Formula  Space group  measured  Functional  Modulus of rigidity (G) [GPa]  Young's modulus E [GPa]  ν  Calculated density [g/cm³]  Bulk modulus under hydrostatic loading [GPa]  Ranganathan–Ostoja-Starzewski anisotropy index
Mg2NiRh2PdZn2  No. 115  -  r²SCAN  66.7  174  0.30  8.33  146  0.75
KAuO2  Pmmm  density 7.06 g/cm³ (X-ray powder diffraction)  r²SCAN  25.2  65.9  0.31  7.01  44.6  5.1
YPd4Pt  C2/m  -  r²SCAN  51.0  138  0.35  11.9  158  1.1
K2RuONCl5  No. 62  -  r²SCAN  6.5  17.1  0.32  2.68  14.9  0.54
Ca2Pd6Ge  No. 166  -  r²SCAN  34.1  93.0  0.37  8.13  116  0.31
NaSrBO3  P21/c  density 3.824 g/cm³ (X-ray density, powder X-ray diffraction)  r²SCAN  40.3  104  0.29  3.86  78.8  1.0
Ca2LaGa6  No. 191  -  r²SCAN  46.1  110  0.19  5.05  57.2  0.38
V6Mo5Pt  Immm  -  r²SCAN  101  267  0.32  9.53  243  0.46
AgBiOF2  No. 63  -  r²SCAN  28.5  76.0  0.33  7.98  72.5  0.41
YFeCoSi2  No. 119  -  r²SCAN  104  243  0.17  5.88  122  0.07
PbIF  No. 129  -  r²SCAN+rVV10  14.6  37.1  0.27  7.43  22.2  2.0
C24H28N2O6  No. 2  -  r²SCAN+rVV10  5.5  14.5  0.32  1.41  12.0  3.6
double perovskite Ca2TiSiO6  -  shear modulus 109 GPa (ultrasonic interferometry), bulk modulus 188 GPa (ultrasonic interferometry)  r²SCAN  139  343  0.24  4.11  218  0.05
Sc2Mn3Rh  No. 194  -  r²SCAN  56.3  140  0.25  5.99  91.3  0.13
SrNiGe  No. 198  -  r²SCAN  28.2  74.6  0.32  5.58  69.9  0.24
ScRuRhSi  No. 216  -  r²SCAN  109  279  0.28  8.19  213  0.16
Fe2NiPt6  No. 69  -  r²SCAN  91.0  242  0.33  17.4  240  0.48
CsCl-type YbRh  -  -  r²SCAN  41.9  111  0.33  12.1  109  0.00
SrMg3(P2O7)2  No. 14  -  r²SCAN  58.7  146  0.24  3.34  92.6  0.15
Fe2As3  No. 167  -  r²SCAN  67.9  167  0.23  7.03  102  0.57
FeRu5Al4  P4/mmm  -  r²SCAN  120  305  0.27  8.42  224  0.25
AuSnF  No. 5  -  r²SCAN  18.9  51.0  0.35  9.43  54.8  1.0
LaTaN3  No. 8  -  r²SCAN  73.2  186  0.27  8.82  106  2.7
SrGa4  No. 139  -  r²SCAN  32.1  81.5  0.27  5.82  58.3  0.32
MnPd3Pt4  No. 12  -  r²SCAN  65.6  179  0.36  16  216  0.78
C10H15ClN4O2S  No. 2  -  r²SCAN+rVV10  4.1  11.3  0.36  1.53  12.5  5.0
Na3BP2  No. 14  density 1.696 g/cm³ (monoclinic, single crystal, X-ray density)  r²SCAN  10.4  27.5  0.33  1.72  26.0  1.0
Ca2Pd4GeSb3  P-4m2  -  r²SCAN  14.0  39.9  0.42  7.24  85.0  0.26
Zr2RhIr  No. 6  -  r²SCAN  37.0  104  0.40  11  163  8.8
Sr2BiSbO6  P21/c  -  r²SCAN  60.9  159  0.30  6.80  135  0.28
La2CoCrO6  No. 14  -  r²SCAN+U  96.0  244  0.27  7.02  178  0.08
Sn3Bi2Sb6  No. 166  -  r²SCAN+rVV10  25.7  63.5  0.23  7.40  38.8  1.8